Formula  Symmetry  System  measured  Method  Remark  Result
Al2PAs  R3  Si substituting for P (site 1 of 2), 1 in 8  -  HSE06  doubtful: it includes the strain energy of another functional's geometry  energy of substitution 2.3 eV
Zr4RhGa intermetallic  No. 97  (100) face, 13.3 Å thin film  -  HSE12  doubtful: it includes the strain energy of another functional's geometry  surface energy per unit area 1.9 J/m²
In5Bi  R32  neutral O interstitial, 24-atom cell  -  PBEsol  doubtful: the cells may differ in a second way, such as a distortion that only some of them made, so their differences needn't come from the stated change  largest atomic shift in the host crystal 0.872 Å
iron aluminum silicide Fe3Al2Si3  No. 2  Au on the Al site (15-fold site), 1 in every 8 substituted  undoped Fe3Al2Si3 (P-1): band gap 0.18 eV (polycrystal, Arrhenius plot of resistivity)  HSE06  -  calculated maximum gap around the Fermi energy 0.306 eV; calculated E_gap (HOMO-LUMO) 0.184 eV
La5Ag3 intermetallic  No. 123  (110) face, 8.0 Å thin film  -  HSEsol  -  calculated band gap 0.0 eV
yttrium zirconium bismuth antimonide Y2Zr2BiSb  No. 63  -  -  PBEsol  -  electronic density of states near the Fermi level (within about 0.4 eV) 0.893 states/eV per atom; ΔH_mix relative to YZrSb (I4/mmm) and YZrBi (I4/mmm) 2.718 meV per atom
strontium magnesium aluminum silicide SrMgAl2Si2  No. 164  -  -  MS2  -  electronic density of states near the Fermi level (within about 0.4 eV) 0.280 states/eV per atom
LuAgTe2  P-421m  (100) surface, 10.3 Å film  -  PET-OMAD-S+D3(BJ) (machine-learned potential)  -  surface energy per unit area 0.9 J/m²